{"compound": "MoTiS4", "space_group": "Cm", "method": "optB88-vdW", "volume [Å³ per atom]": 18.7}
{"compound": "Ti2BiLiO6", "space_group": "P4/mmm", "method": "DFT (r2SCAN)", "volume [Å³ per atom]": 11.5}
{"compound": "calcite LuBO3", "method": "DFT (PBEsol)", "volume [Å³ per atom]": 11.2, "measured": "volume = 11.31 Å³/atom (diffraction)"}
{"compound": "CuSb2GaTe5", "space_group": "P3m1", "method": "PBE+D3(BJ)", "volume [Å³ per atom]": 26.9}
{"compound": "Zn5Se2Te3", "space_group": "Cm", "method": "DFT (PBE)", "volume [Å³ per atom]": 27.0}
{"compound": "InScN2", "space_group": "C2/m", "method": "PET-OMat-S (machine-learned potential)", "volume [Å³ per atom]": 12.3}
{"compound": "AlCu2Co", "space_group": "Immm", "method": "DFT (PBEsol)", "volume [Å³ per atom]": 11.5}
{"compound": "SnHfS4", "space_group": "P-3m1", "method": "PBE+D3(BJ)", "volume [Å³ per atom]": 22.1}
{"compound": "AlGaP2", "space_group": "P-4m2", "system": "(001) in-plane biaxial strain of +1%", "method": "DFT (PBE)", "volume [Å³ per atom]": 21.1}
{"compound": "Bi2SbSe3", "space_group": "P3m1", "method": "PET-OMAD-S+D3(BJ) (machine-learned potential)", "volume [Å³ per atom]": 26.7}
{"compound": "Sn6In3PdAu2", "space_group": "Cm", "system": "(100) in-plane biaxial strain of +0.75%", "method": "PET-OMAD-S (machine-learned potential)", "volume [Å³ per atom]": 24.9}
{"compound": "AlBN2", "space_group": "P3m1", "method": "DFT (PBEsol)", "volume [Å³ per atom]": 8.2}
{"compound": "Sn2Au7Gd3Li2", "space_group": "Pnnm", "method": "PBE+U", "volume [Å³ per atom]": 21.3}
{"compound": "Hf3VCN3", "space_group": "Amm2", "method": "LAK", "remark": "doubtful", "volume [Å³ per atom]": 11.5}
{"compound": "PtRu9", "space_group": "P-6m2", "method": "GFN1-xTB (tight binding)", "volume [Å³ per atom]": 14.6}
{"compound": "VGaMg2P4", "space_group": "I-4", "system": "(100) in-plane biaxial strain of +2%", "method": "DFT (r2SCAN)", "volume [Å³ per atom]": 22.4}